At the HSE06+D3(BJ) level, Bi2OS2 [P4/nmm] shows a calculated smallest direct gap of 1.384 eV. Measurements on it find a band gap of 0.99 eV (tetragonal layered, CeOBiS2 type, powder, diffuse reflectance).

According to TASK, Mg2SbH [P4/nmm] (remark: doubtful: the gap is so narrow that the bands may be crossed or inverted) has a calculated smallest direct gap of 1.658 eV.